1. AlSb, +3% (001) biaxial strain, out-of-plane dimension fixed: DFT (PBE) (remark: without LO-TO splitting) highest phonon wavenumber at q = 0 (without LO–TO splitting) 283 cm-1 [expt.: unstrained AlSb (F-43m): highest zone-centre phonon = 319 cm⁻¹ (infrared reststrahlen reflectivity)]
2. NbC in P63/mmc: PW91 volume per atom 13 Å³ per atom [expt.: NbC (Fm-3m): volume = 11.16 Å³/atom (diffraction)]
3. Pt<sub>2</sub>CoRh in C2/m, #12, uniaxial [001] strain of +2%: DFT (PBEsol) net magnetic moment μ 0.8 μ_B/atom
4. Se in R-3, #148: DFT (PBE) computed energy band gap 1.2 eV [expt.: band gap = 1.9 eV (rhombohedral (Se6 rings))]
5. CoRh in P-6m2: DFT (PBE) crystallographic density D<sub>x</sub> 10.45 g/cm^3, average nearest-neighbor distance ⟨d<sub>NN</sub>⟩ 2.602 Å, a-axis length 2.659 Å, lattice parameter c 4.203 Å, mean Rh-site bond distance (CN = 12) 2.631 Å
6. SnHfSe<sub>2</sub>S<sub>2</sub>, ultrathin sheet, +1.6% in-plane uniaxial strain perpendicular to the shortest lattice vector: RPBE energy relative to the unstrained structure 1.018 meV atom⁻¹, uniaxial stress (tension positive) 0.418 N/m
7. SnSiGe<sub>2</sub> in I-42d, #122: PET-MAD-S 1.6 (machine-learned potential) volume per atom 25 Å³ per atom
8. D022 Al<sub>3</sub>Hf: DFT (PBE) θ<sub>D</sub>^el 464.6 K